First-principles data

We ran PBEsol on Ga2PSb [P3m1] and found that its volume is 24.2 Å³/atom. We ran PBEsol on β-tin [I4$_1$/amd] (under biaxial strain of +0.8% in the (001) plane) (remark: without LO-TO splitting) and found that its highest-frequency Γ mode without LO–TO splitting is 128 cm^-1. As measured, Sn (β-Sn, I41/amd) has a highest zone-centre phonon of 126.6 cm⁻¹ (Γ5 mode, zero-pressure value of fit to pressure data, Raman spectroscopy). We ran LDA on γ-TiAl [P4/mmm] and found that its volume is 15.4 Å³/atom. We ran r2SCAN on Tl [P63/mmc] (at 2 GPa) and found that its volume is 28.6 Å³/atom. Experimentally, Tl (P63/mmc) at ambient pressure has a volume of 28.57 Å³/atom (297 K, diffraction).